Compound & Symmetry & Case & observed & Theory & Remark & Result \\
\hline
GaIn$_{4}$P$_{2}$As$_{3}$ & I-4m2, No. 119 & - & - & B3LYP & - & theoretical bandgap 0.6 eV \\
Ag$_{2}$BaGeCl$_{6}$ & R3, No. 146 & - & - & r2SCAN & - & static k value 14 \\
Ba$_{3}$MgO$_{4}$ & R-3c, No. 167 & - & - & r2SCAN & - & volume 19 Å³/atom \\
K$_{3}$BrCl$_{2}$F$_{6}$ & C2/m, No. 12 & - & - & PBEsol & doubtful & m$_{h}$* (harmonic average over directions) 3.414 m₀ \\
Ti2MoCu & Fm-3m & - & - & HSE06 & - & theoretical bandgap 0.0 eV \\
MgYRhCu & F-43m, No. 216 & - & - & r2SCAN & - & electron-phonon coupling parameter 0.755; electron mean free path at room temperature 3.737 nm \\
MgAgGaS$_{3}$ & Cm, No. 8 & - & - & HSE06 & - & volume 22 Å³/atom \\
VTaC$_{2}$ & R-3m, No. 166 & fixed HfTaC$_{2}$ cell & - & PBEsol & - & density of states within about 0.2 eV of the Fermi energy 0.498 states/eV per atom; Fermi-surface average of v$_{F}$ 4.127 10⁵ m/s; Drude ħω_p (rms average over x, y and z) 4.709 eV; intraband plasma frequency ω$_{p}$ (E ∥ ab) 5.023 eV; unscreened plasma frequency along c 4.008 eV; direction-averaged resistivity scaling figure of merit (ρ$_{0λ}$) 10.35 10⁻¹⁶ Ω m² \\
MgCdCuInSe$_{4}$ & Cm, No. 8 & - & - & HSE12s & - & E$_{mix}$ (ref. Mg$_{2}$CuInSe$_{4}$ and Cd$_{2}$CuInSe$_{4}$, both Cm) -0.268 meV per atom \\
Na$_{2}$LaBiS$_{4}$ & P2/m, No. 10 & - & - & PBEsol & - & formation energy from the elements -1.3 eV per atom \\
PZT 50/50 & Pm, No. 6 & - & - & RS-DDH & - & theoretical bandgap 4.4 eV \\
MgYNi$_{2}$Bi$_{2}$ & P-3m1, No. 164 & - & - & PBEsol & - & elastic constant C$_{33}$ 108.3 GPa; elastic constant C$_{44}$ 27.95 GPa; Poisson's ratio (Voigt–Reuss–Hill average) 0.342; polycrystalline longitudinal sound velocity 3.718 km s⁻¹; v$_{t}$ (polycrystal) 1.821 km s⁻¹; elastic Debye temperature θ$_{D}$ 225.6 K \\
MgHg3O4 & Pmmm & - & - & PBEsol & - & volume 13 Å³/atom \\
TiNb$_{2}$TaC$_{3}$ & R3m, No. 160 & - & - & PBEsol & - & volume 12 Å³/atom \\
Hf5BN4 & I4/m & at 6 GPa & - & PBEsol & - & lowest optical phonon frequency at Γ (imaginary shown as negative) 134.1 cm-1 \\
Mo$_{2}$Al & Cmcm, No. 63 & - & - & PBEsol & - & density of states within about 0.2 eV of the Fermi energy 0.562 states/eV per atom; G$_{H}$ 79.28 GPa; E$_{Hill}$ 211.5 GPa; Drude ħω_p (rms average over x, y and z) 5.247 eV; direction-averaged resistivity scaling figure of merit (ρ$_{0λ}$) 10.74 10⁻¹⁶ Ω m²; Poisson's ratio (Voigt–Reuss–Hill average) 0.334 \\
rubidium hexafluorotantalate & Fm-3m, No. 225 & - & - & r2SCAN & doubtful: two programs disagree under PBEsol & mean distance between the rubidium site and the 6 closest atoms 2.812 angstrom \\
BeHgCdO$_{3}$ & Imm2, No. 44 & - & - & r2SCAN & - & volume 13 Å³/atom \\
BaSrPd$_{2}$As$_{2}$ & P-3m1, No. 164 & - & - & optB88-vdW & - & density of states within about 0.2 eV of the Fermi energy 0.778 states/eV per atom \\
Bi$_{2}$Sb$_{2}$SeTe$_{5}$ & C2/m, No. 12 & - & - & r²SCAN+D4 & - & volume 33 Å³/atom \\
Zn$_{2}$SnSiAs$_{2}$P$_{2}$ & P1, No. 1 & - & - & HSE06 & - & highest Gamma-point phonon wavenumber of the calculated cell 462.1 cm-1; E$_{mix}$ (ref. Zn$_{2}$SnSiAs$_{4}$ and Zn$_{2}$SnSiP$_{4}$, both I-4) 3.424 meV per atom \\
Nb$_{2}$MoAu & Fm-3m, No. 225 & - & - & r²SCAN+SOC & - & volume 17 Å³/atom \\
Ba$_{2}$Sb$_{2}$O$_{7}$ & Imma, No. 74 & - & - & HSE06 & without LO-TO splitting & highest phonon wavenumber at q = 0 (without LO–TO splitting) 752 cm-1 \\
Ga$_{2}$AlSb$_{3}$ & F222, No. 22 & - & - & HSE06 & - & volume 23 Å³/atom \\
InAl$_{2}$PBi$_{2}$ & P3m1, No. 156 & - & - & HSE06 & - & density of states within about 0.2 eV of the Fermi energy 0.056 states/eV per atom \\
LaSc$_{2}$Ga$_{3}$ & P4/mmm, No. 123 & (001) biaxial strain, ε = +0.8% & - & WC & - & theoretical bandgap 0.0 eV \\
NbMoS3Se & P3m1 & +0.75% uniaxial strain along [11-20] & - & r²SCAN+D3(BJ) & - & mean transverse normal strain -0.166 % \\
MgZnSnO$_{4}$ & Imma, No. 74 & - & - & rigid-ion Morse (force field) & without LO-TO splitting & highest phonon wavenumber at q = 0 (without LO–TO splitting) 775 cm-1 \\
PdWP2 & P63/mmc & - & - & HSE06 & - & theoretical bandgap 0.0 eV \\
BeHgMgSe$_{3}$ & Imm2, No. 44 & - & - & PET-OMat-S (machine-learned potential) & - & lowest optical phonon frequency at Γ (imaginary shown as negative) 29.78 cm-1 \\
LaRuIrB$_{2}$ & I-4m2, No. 119 & - & - & HSE12s & without LO-TO splitting & highest phonon wavenumber at q = 0 (without LO–TO splitting) 612 cm-1 \\
tungsten dichloride dioxide & Pmc2$_{1}$, No. 26 & -3% biaxial (100) strain at constant perpendicular cell length & unstrained WO2Cl2 (Cc): band gap 2.8 eV (UV-vis diffuse reflectance) & HSE06 & - & theoretical bandgap 2.5 eV \\